{"formula": "tetragonal magnesium copper gallium sulfide (Mg2CuGaS4)", "sg": "I-42m", "xc": "PET-OMAD-S (machine-learned potential)", "energy of formation [eV per atom]": -1.0}
{"formula": "Sr2CaPd3Si6", "sg": "C2/m", "xc": "PBEsol", "volume [Å³ per atom]": 20}
{"formula": "tetragonal intermetallic Ta2V2WFe", "sg": "P4mm", "xc": "PBEsol", "bulk modulus [GPa]": 229}
{"formula": "hexagonal intermetallic Zr2Sn", "sg": "P6_3/mmc", "xc": "r2SCAN", "remark": "doubtful", "resistivity from phonons at 300 K (in the basal plane) [μΩ cm]": 85.46, "resistivity from phonons at 300 K (along c) [μΩ cm]": 25.55, "electron-phonon coupling constant λ": 0.123, "electrons' mean free path at 300 K [nm]": 11.68}
{"formula": "orthorhombic yttrium erbium carbide (YErC4)", "sg": "Cmmm", "case": "in the LaYC4 lattice", "xc": "HSEsol", "density of states within about 0.2 eV of the Fermi level [states/eV per atom]": 0.247, "spin polarisation near the Fermi level [%]": -4.72, "largest spin moment on one atom [μB]": 2.989}
{"formula": "orthorhombic Be2Cd2S3Se", "sg": "Amm2", "xc": "PBEsol", "hole mass (harmonic mean over directions) [m_e]": 0.397, "shear modulus (Hill average) [GPa]": 30.46, "Young's modulus (Hill average) [GPa]": 80.19, "highest zone-centre vibration of the computed cell [cm⁻¹]": 531.3, "Poisson's ratio (Hill average)": 0.316, "longitudinal speed of sound in a polycrystal [km/s]": 5.061}
{"formula": "tetragonal intermetallic SrTi2Pt2", "sg": "I4/mmm", "xc": "PET-OMat-S (machine-learned potential)", "energy of formation [eV per atom]": -0.8}
{"formula": "tetragonal strontium aluminum tantalum oxide (Sr2AlTaO6)", "sg": "I4/m", "xc": "r2SCAN", "energy of formation [eV per atom]": -3.4}
{"formula": "Zn2ScAl3O8", "sg": "R-3m", "case": "on the lattice of Zn2ScGa3O8", "xc": "HSE06", "lowest optical phonon at the zone centre (negative if imaginary) [cm⁻¹]": 153.9}
{"formula": "trigonal intermetallic Mg3Cu2", "sg": "P-3m1", "xc": "PET-MAD-S 1.6 (machine-learned potential)", "volume [Å³ per atom]": 18}
{"formula": "GaSbAs2", "sg": "R-3m", "xc": "HSE06", "elastic constant C13 [GPa]": 53.17, "elastic constant C33 [GPa]": 131.9, "elastic constant C44 [GPa]": 54.05, "Poisson's ratio (Hill average)": 0.252, "longitudinal speed of sound in a polycrystal [km/s]": 4.606, "transverse speed of sound in a polycrystal [km/s]": 2.651}
{"formula": "cubic CsLiO4S", "sg": "F-43m", "xc": "AM05", "bulk modulus [GPa]": 37}
{"formula": "rhombohedral Fe2INaO6", "sg": "R3", "xc": "r2SCAN", "lowest optical phonon at the zone centre (negative if imaginary) [cm⁻¹]": 116.0}
{"formula": "Ca3AuAl3Ge2", "sg": "P-62m", "xc": "SOGGA", "density of states within about 0.2 eV of the Fermi level [states/eV per atom]": 0.195}
{"formula": "NaIF6", "sg": "R-3", "xc": "r2SCAN0+SOC", "volume [Å³ per atom]": 16}
{"formula": "K2NaLiS2", "sg": "P-4m2", "xc": "HSE06", "computed smallest direct gap [eV]": 3.972}
{"formula": "rhombohedral Al3As3GaSb", "sg": "R3m", "case": "-3.6% axial strain along [1-100] at fixed cross-section", "xc": "PBEsol", "remark": "without LO-TO splitting", "top optical phonon [cm⁻¹]": 373}
{"formula": "L12 Mn3Ge", "sg": "Pm-3m", "case": "+1% biaxial strain in the (001) plane", "xc": "HSEsol", "remark": "doubtful", "energy relative to the unstrained cell [meV/atom]": 1.000, "mean in-plane stress, positive in tension [GPa]": 1.048}
{"formula": "NaMgRhH6", "sg": "F-43m", "xc": "AM05", "volume [Å³ per atom]": 9}
{"formula": "Zr2Al", "sg": "I4/mcm", "case": "on the lattice of Zr2Si", "xc": "r2SCAN", "density of states within about 0.2 eV of the Fermi level [states/eV per atom]": 0.936}
{"formula": "orthorhombic lanthanum nickel silicide (LaNi2Si)", "sg": "Pmmn", "xc": "SOGGA", "remark": "without LO-TO splitting", "top optical phonon [cm⁻¹]": 395}
{"formula": "zinc-blende AlN", "case": "+1.5% axial strain in the [111] direction", "xc": "PBEsol", "volume [Å³ per atom]": 11, "experimental value": "unstrained AlN (P63mc): volume = 10.43 Å³/atom (diffraction)"}
{"formula": "ScNbRu4", "sg": "F-43m", "xc": "PET-OMat-S (machine-learned potential)", "energy of formation [eV per atom]": -0.2}
{"formula": "monoclinic hafnium tin selenide (HfSnSe4)", "sg": "P2/m", "xc": "r2SCAN+D3(BJ)", "energy of formation [eV per atom]": -0.9}
{"formula": "BiCuO4", "sg": "Cmmm", "case": "-0.5% biaxial strain in the (001) plane", "xc": "PET-OMat-S (machine-learned potential)", "volume [Å³ per atom]": 12}
{"formula": "monoclinic CsHfLi2RbSe4", "sg": "P2", "xc": "B3LYP+SOC", "computed band gap [eV]": 4.0}
{"formula": "orthorhombic Au2GeSSe2", "sg": "Cmc2_1", "xc": "PET-OMat-S (machine-learned potential)", "remark": "doubtful: it relaxed to a cell whose proportions differ from the given one's by over 8%", "volume [Å³ per atom]": 31}
{"formula": "Ca4SnAs", "sg": "P4/mmm", "xc": "PET-OMat-S (machine-learned potential)", "shear modulus (Hill average) [GPa]": 23.75, "Young's modulus (Hill average) [GPa]": 57.35, "elastic constant C11 [GPa]": 62.48, "elastic constant C12 [GPa]": 24.98, "elastic constant C13 [GPa]": 10.15, "elastic constant C33 [GPa]": 78.43}
{"formula": "orthorhombic intermetallic RhPt2Zn", "sg": "Cmmm", "xc": "WC", "density of states within about 0.2 eV of the Fermi level [states/eV per atom]": 0.773, "mean Fermi velocity [10⁵ m/s]": 5.098}
{"formula": "orthorhombic Cd2Mg2STe3", "sg": "Pmm2", "xc": "PBEsol", "lowest optical phonon at the zone centre (negative if imaginary) [cm⁻¹]": 31.89}
{"formula": "trigonal intermetallic NiAu2AgIn", "sg": "P3m1", "xc": "PBEsol", "energy of formation [eV per atom]": 0.0}
{"formula": "rhombohedral francium ruthenium chloride (FrRuCl6)", "sg": "R-3", "xc": "PBEsol", "remark": "not the ground state", "mean distance to the nearest neighbour [Å]": 2.458, "lattice constant a [Å]": 9.383, "lattice constant c [Å]": 8.834, "mean distance from Cl to its nearest neighbour [Å]": 2.293}